GGA-PBE gives NaSrP (#189) a theoretical density of 3.06 g cm⁻³, an energy relative to the most stable decomposition products of -70 meV per atom and an E_coh of 2.88 eV/atom.
When Cs4Bi2CdCl12 (R-3m) is measured, the optical gap is 3.33 eV (powder, diffuse reflectance). HSE06 hybrid DFT predicts that layered double perovskite Cs4Bi2CdCl12 has a computed band-gap energy of 3.86 eV.
As measured, Rh2VSn (I4/mmm) has a volume of 15.04 Å³/atom (diffraction). GGA-PBE predicts that Rh2VSn (#139) has a volume per atom of 15.4 Å^3/atom.
GGA-PBEsol predicts that BaCoSiO4 (#9) has a theoretical density of 4.67 g cm⁻³.
r2SCAN meta-GGA gives LaIrIn2 (#63) a volume per atom of 23.4 Å^3/atom.
GGA-PBE predicts that ScNi3B (#221) has a theoretical density of 6.41 g cm⁻³, an energy relative to the most stable decomposition products of 97 meV per atom, an E_coh of 5.36 eV/atom and an electronic DOS g(E_F) of 0.78 per eV per atom.
r2SCAN+U fit to orders predicts that CoFe2CrO6 (#146) (transition: Curie) has a Curie-Weiss temperature from energy mapping of -318 K.
HSE06 hybrid DFT gives Cs2KAlP2 (Ibam) a computed band-gap energy of 1.73 eV.
r2SCAN+rVV10 gives PbHgF6 (#148) a shear modulus of 10 GPa and a Young's modulus of 27 GPa.
r2SCAN meta-GGA gives FeAuAl3 (#156) a computed band-gap energy of 0.00 eV.
r2SCAN+U gives CdCrO4 (#63) an enthalpy of formation of -1.64 eV/atom.
r2SCAN meta-GGA predicts that Ca2Co2GaSi3 (#38) has a theoretical density of 4.27 g cm⁻³, an energy relative to the most stable decomposition products of 152 meV per atom, an E_coh of 4.21 eV/atom and an electronic DOS g(E_F) of 0.57 per eV per atom.
optB86b-vdW predicts that Ga2SnBr8 (#12) has an enthalpy of formation of -0.78 eV/atom.
r2SCAN+U gives Pb2VTcO6 (#125) a highest magnetic moment on any atom of 1.43 Bohr magnetons, a saturation magnetisation μ_0M_s of 0.00 T and an energetic preference for ferromagnetism over the lowest-lying alternative ordering of -175 meV per magnetic atom.
r2SCAN+U gives kamiokite (Fe2Mo3O8) a maximum altermagnetic spin splitting of 0.04 eV, a mean altermagnetic band splitting of 0.004 eV and an energy of the lowest non-altermagnetic order relative to the lowest altermagnetic order of 0.2 meV per magnetic atom.
r2SCAN meta-GGA predicts that CaBeVN3 (#14) has an enthalpy of formation of -1.26 eV/atom.
r2SCAN+rVV10 gives NiThI6 (#146) an enthalpy of formation of -0.95 eV/atom.
r2SCAN meta-GGA predicts that CaNiSi (#62) (spin polarization neglected) has a theoretical density of 4.15 g cm⁻³, an E_coh of 4.31 eV/atom and an electronic DOS g(E_F) of 0.58 per eV per atom.
r2SCAN meta-GGA predicts that LuPb3 (Pm-3m) has a theoretical density of 11.77 g cm⁻³, an energy relative to the most stable decomposition products of 42 meV per atom, an E_coh of 3.42 eV/atom and an electronic DOS g(E_F) of 0.62 per eV per atom.
GGA-PBE gives TiMnFe4Si2 (I41/amd) a magnetization M of 0.38 μ_B/atom.
r2SCAN+rVV10 predicts that ordered Ba0.5Sr0.5Ga3Te4 (#166) has a volume per atom of 35.2 Å^3/atom.
Experimentally, Fe2O3 (maghemite) has a Curie temperature of 950 K (approximate). r2SCAN+U linear response, Monte Carlo predicts that Fe2O3 (#15) (transition: Curie) has a T_C (linear response) of 756 K.
r2SCAN+rVV10 predicts that BaNbO2N (P4mm) has a volume per atom of 14.4 Å^3/atom.
r2SCAN meta-GGA gives Na2NiCoO4 (#10) a volume per atom of 9.5 Å^3/atom.
r2SCAN+rVV10 with independent particles and HSE06's gap, where absorption reaches 1 per μm gives BiAl4Se5 (#25) (gap: HSE06, wavelength: 589, thickness: 500) (remark: by direct transitions alone, 0.66 eV above the indirect gap) an optical absorption edge taken at α = 1 μm⁻¹ of 2.23 eV.
r2SCAN meta-GGA predicts that Rb2ZrBr6 (#225) has a magnetization M of 0.00 μ_B/atom.
the learned potential PET-MAD, at its own relaxed structure and not DFT's gives Th2Pb (#129) a MLIP-relaxed volume of 32.41 Å^3/atom, a MLIP formation energy of the MLIP-relaxed structure of -0.367 eV/atom and an energy above hull after MLIP-only relaxation of 57 meV per atom.
HSE06 hybrid DFT predicts that LiGeBO4 (#82) has a computed direct band gap of 6.99 eV.
r2SCAN meta-GGA gives Na2PdP (P63/mmc) a theoretical density of 3.89 g cm⁻³, an E_coh of 2.85 eV/atom and an electronic DOS g(E_F) of 0.30 per eV per atom.
r2SCAN+U gives Ba2MnVO6 (#139) a volume per atom of 12.6 Å^3/atom.
r2SCAN meta-GGA predicts that K2AgFeF6 (#225) has a theoretical density of 3.76 g cm⁻³ and an E_coh of 3.99 eV/atom.
r2SCAN meta-GGA predicts that K4AuTlSn3 (#1) has an enthalpy of formation of -0.31 eV/atom.